Calculated properties

HSE run on nickel(II) perrhenate in P-3m1, no. 164 finished: calculated band gap = 4.93 eV
HSE run on MgCu2S2 in P-3m1, no. 164 finished: calculated band gap = 2.06 eV
r²SCAN run on PbSb2O6-type calcium metaantimonate in P-31m, no. 162 finished: calculated band gap = 3.66 eV; vs lab value: band gap = 5.0 eV (powder, optical)
r²SCAN run on silver bismuth ditelluride in R-3m, no. 166 finished: calculated band gap = 0.13 eV; vs lab value: AgBiTe2 (rocksalt (B1), Fm-3m): band gap = 0.3 eV
HSE run on scandium(III) chloride in R-3, no. 148 finished: calculated band gap = 5.17 eV
r2SCAN+rVV10 run on OsOCl3 in P42/mnm, no. 136 finished: calculated band gap = 0.31 eV
r²SCAN run on YMn2GeC in Cmcm finished: calculated band gap = 0.00 eV
r2SCAN+U run on Ti2CrO5 in C2/m, no. 12 finished: calculated band gap = 0.00 eV